## TaTiCo10 [Pmmm]
PBEsol+SOC results
magnetic moment per atom: 0.88 μB/atom

## Fe2LuO4 [R-3m]
rev-vdW-DF2 results
magnetic moment per atom: 1.29 μB/atom
lab value: saturation moment per atom 0.4143 μB (charge-ordered layered rhombohedral-derived, magnetisation)

## Mn6FeInO2 [Fm-3m], -3.6% biaxial strain in the (001) plane
PBEsol results
magnetic moment per atom: 1.89 μB/atom

## Ni8IrCoNb2 [P-4m2]
PBEsol results
magnetic moment per atom: 0.24 μB/atom

## bcc Fe, -2.4% uniaxial strain along [111]
TPSS results
magnetic moment per atom: 2.22 μB/atom
lab value: unstrained Fe (Im-3m): saturation moment per atom 2.22 μB (from saturation magnetisation)

## PtCo4Nb [F-43m]
LDA results
magnetic moment per atom: 0.60 μB/atom

## Ga5NiFe4 [P4/mmm]
r²SCAN results
magnetic moment per atom: 0.82 μB/atom

## CrCdKBr6 [P312], -1% biaxial strain in the (0001) plane
HLE17 results
magnetic moment per atom: 0.33 μB/atom

## ZrNiGeAs [P4/nmm], at 8 GPa
vdW-DF-C09 results
magnetic moment per atom: 0.05 μB/atom

## quaternary Heusler CoFeCrGe [F-43m]
r²SCAN results
magnetic moment per atom: 0.75 μB/atom
lab value: saturation moment per atom 0.7625 μB (polycrystal, 1.8 K, VSM)

## Fe2Pt3Pd7 [C2/m], +5.4% shear strain between [010] and [100]
PBEsol results
magnetic moment per atom: 0.75 μB/atom

## Ni2Fe3 [R-3m]
HSE06 results
magnetic moment per atom: 2.18 μB/atom
lab value: Fe0.6Ni0.4 (alloy, Fm-3m): saturation moment per atom 1.78 μB (magnetisation)

## CoRhTiGe [R3m], -0.8% biaxial strain in the (0001) plane
HSE06 results
magnetic moment per atom: 0.00 μB/atom

## Pt2VTe6 [P-3m1]
TM results
magnetic moment per atom: 0.19 μB/atom

## InNi4 [Immm], spins ferromagnetic
mBEEF results
magnetic moment per atom: 0.48 μB/atom

## corundum-type V2O3 [R-3c], -1% biaxial strain in the (11-20) plane
LDA results
magnetic moment per atom: 0.44 μB/atom